{"compound": "α-PbO", "method": "rev-vdW-DF2", "volume [Å³/atom]": 20.5, "expt.": "volume 19.68 Å³/atom (77 K, diffraction)"}
{"compound": "orthorhombic In₂GaAl₂Sb₅", "space_group": "Imm2", "method": "PBE", "lattice constant a [Å]": 4.525, "lattice constant b [Å]": 22.61, "lattice constant c [Å]": 6.360, "density [g/cm³]": 4.911, "mean distance to the nearest neighbour [Å]": 2.724, "shortest distance between two atoms [Å]": 2.691}
{"compound": "monoclinic BiVP₂Br₂", "space_group": "Pm", "method": "PET-OMat-S (machine-learned potential)", "remark": "doubtful: it includes the strain energy of another functional's geometry", "formation energy [eV/atom]": -0.22}
{"compound": "monoclinic Ti₂GeSi₃(100) surface", "space_group": "C2", "system": "6.4 Å film", "method": "PET-MAD-S 1.6 (machine-learned potential)", "surface energy [J/m2]": 1.83}
{"compound": "tetragonal In₄AlP₅", "space_group": "I-4", "method": "PBE", "elastic constant C13 [GPa]": 48.13, "elastic constant C33 [GPa]": 94.03, "elastic constant C44 [GPa]": 45.27}
{"compound": "IrPtSi2", "space_group": "Pmc21", "system": "(010) surface, 6.0 Å film", "method": "PBEsol", "density of states within about 0.2 eV of the Fermi level [states/eV per atom]": 0.427}
{"compound": "KNaTaNbO6", "space_group": "Pmmm", "method": "PBEsol", "lattice constant a [Å]": 3.966, "lattice constant b [Å]": 5.610, "lattice constant c [Å]": 5.612}
{"compound": "monoclinic GeSiO₄", "space_group": "C2", "system": "N_O (site 2 of 5), 12.5% N", "method": "PBE+D3(BJ)", "calculated widest gap near the Fermi level [eV]": 1.762, "calculated gap between filled and empty levels [eV]": 0.930}